DFT results

We ran GAM on RbNaZn₂Sb₂ (rubidium sodium zinc antimonide) (P3̄m1) and found that its C13 is 5.92 GPa, its C33 is 25.95 GPa, its C44 is 7.85 GPa, its Poisson's ratio (Voigt–Reuss–Hill average) is 0.227, its polycrystalline longitudinal elastic wave velocity v_l is 3.172 km s⁻¹ and its aggregate shear-wave velocity V_S is 1.884 km s⁻¹. When GeRu₂O₆ (P3̄1m) is calculated with DFT-HSE06 (remark: doubtful), the lowest optical-branch frequency at the BZ center (negative for an imaginary mode) is -1424 cm-1. We ran DFT-r2SCAN on InAl₂NAs₂ (Cm) (pressure: 4 GPa) and found that its unit-cell edge length a is 12.54 Å, its lattice parameter b is 3.691 Å, its lattice parameter c is 5.238 Å, its mass density is 4.960 g/cm3, its average nearest-neighbour interatomic distance is 2.129 Å and its shortest center-to-vertex distance in the N coordination polyhedron is 1.873 Å. When ZnO (zinc oxide) (under +1.8% shear between [11̄00] and [112̄0]) is calculated with DFT-r2SCAN, the average nearest-neighbour interatomic distance is 1.974 Å, the shortest center-to-vertex distance in the Zn coordination polyhedron is 1.974 Å and the distance from Zn to its farthest first-shell neighbor is 1.981 Å. We ran SevenNet-0 (machine-learned potential) on Sc3Si (Pm-3m) and found that its average volume per atom is 20 Å³/atom. We ran DFT-r2SCAN on Ga₄AlSb₄As (I4̄m2) and found that its computed minimum direct energy gap is 0.552 eV. When intermetallic Nb₃TiMo₄ (P4/mmm) is calculated with MACE-MPA-0 (machine-learned potential), the formation energy per atom is -0.1 eV atom⁻¹. When rutile-type WO₂ is calculated with HISS, the computed E_g is 0.0 eV. When LuScTi₂O₇ (lutetium scandium titanium oxide) (C2) is calculated with SevenNet-0+D3(BJ) (machine-learned potential), the bulk modulus K is 128 GPa. When intermetallic Hf₃Cu₂ (I4/mmm) (pressure: 4 GPa) is calculated with DFT-HSE06, the average volume per atom is 18 Å³/atom. We ran DFT-PBEsol on LiTiPtIn (F-43m) and found that its computed minimum direct energy gap is 1.395 eV. When HfZrTiSeS5 (Cm) is calculated with rev-vdW-DF2 (remark: doubtful: it includes the strain energy of another functional's geometry), the formation energy referenced to the Cm phases of HfZrTiS₆ and HfZrTiSe₆ is 0.966 meV atom⁻¹. When Ta2O5 (Cmmm) (-1% biaxial strain in the (001) plane) is calculated with DFT-PBEsol, the unit-cell edge length a is 3.807 Å, the lattice parameter b is 12.89 Å, the lattice parameter c is 3.870 Å, the mass density is 7.730 g/cm3, the average nearest-neighbour interatomic distance is 1.923 Å and the shortest center-to-vertex distance in the Ta coordination polyhedron is 1.886 Å. Experiment gives unstrained Ta2O5 (α, tetragonal) a density of 8.37 g/cm³. We ran DFT-r2SCAN on ZrWN (zirconium tungsten nitride) (Imma) (in the unit cell of TiWN) and found that its computed E_g is 0.0 eV. When VP₄ (vanadium phosphide) (C2/c) is calculated with DFT-HSE06, the formation energy per atom is -0.4 eV atom⁻¹. When intermetallic NiCu (Pm3̄m) is calculated with AM05, the net magnetization is 0.1 μB/atom. We ran DFT-PBEsol on Al3BAs2P2 (Fmm2) and found that its effective mass of electrons is 0.33 m₀. When Li₂MgZnH₆ (lithium magnesium zinc hydride) (R3) is calculated with DFT-r2SCAN, the effective mass of electrons is 0.41 m₀. When CsTlZrF₆ (cesium thallium zirconium fluoride) (P312) is calculated with PET-MAD-S 1.6 (machine-learned potential), the bulk modulus K is 16 GPa. When L12 Ni₃Ge (Pm3̄m) (biaxially strained by -4.5% in the (111) plane) is calculated with DFT (LDA), the average volume per atom is 10 Å³/atom. When SrMg5 (P6/mmm) is calculated with AM05, the average DOS within approximately ±0.2 eV of the Fermi level is 0.500 states/eV per atom. When cubic SrF₂ (Fm3̄m) is calculated with DFT (LDA), the average volume per atom is 15 Å³/atom. Experimentally, SrF2 (Fm-3m) has a volume of 15.54 Å³/atom (diffraction). When intermetallic MoCuAl₄ (R3̄m) is calculated with DFT-HSE06, the average DOS within approximately ±0.2 eV of the Fermi level is 0.373 states/eV per atom. When intermetallic LuTi₂Ga₄ (I4/mmm) is calculated with r²SCAN+SOC, the average DOS within approximately ±0.4 eV of the Fermi level is 0.712 states/eV per atom. We ran HSEsol+SOC on Cd3Zn4S7 (R3m) and found that its average volume per atom is 21 Å³/atom. We ran PET-OMat-S (machine-learned potential) on Rh5Au (P4/mmm) (remark: without LO-TO splitting) and found that its highest-frequency Γ mode without LO–TO splitting is 220 cm-1. We ran B3PW91 on BaPdO3 (P63mc) (+2.4% uniaxial strain along [11-20], other dimensions held) and found that its computed minimum direct energy gap is 3.775 eV. When intermetallic TaVRh₂ (P4/mmm) is calculated with r²SCAN+SOC, the average volume per atom is 15 Å³/atom. When Sr₄O₃ (strontium oxide) (P4̄3m) is calculated with DFT (LDA), the average volume per atom is 25 Å³/atom. When intermetallic TaPt (P4/nmm) (biaxially strained by -1.5% in the (100) plane) is calculated with DFT-r2SCAN, the lattice parameter c is 5.880 Å, the mass density is 18.88 g/cm3, the average nearest-neighbour interatomic distance is 2.690 Å, the shortest center-to-vertex distance in the Ta coordination polyhedron is 2.690 Å, the distance from Ta to its farthest first-shell neighbor is 3.414 Å and the relative change in the (100) interplanar spacing is 2.037 %. We ran SevenNet-0 (machine-learned potential) on intermetallic Zr₃CuPd₂Al₃ (P6̄2m) (remark: doubtful: it relaxed to a cell whose proportions differ from the given one's by over 8%) and found that its average volume per atom is 17 Å³/atom. We ran DFT (LDA) on intermetallic YNiAuZn (R3m) (biaxially strained by +2.25% in the (0001) plane) and found that its average volume per atom is 17 Å³/atom.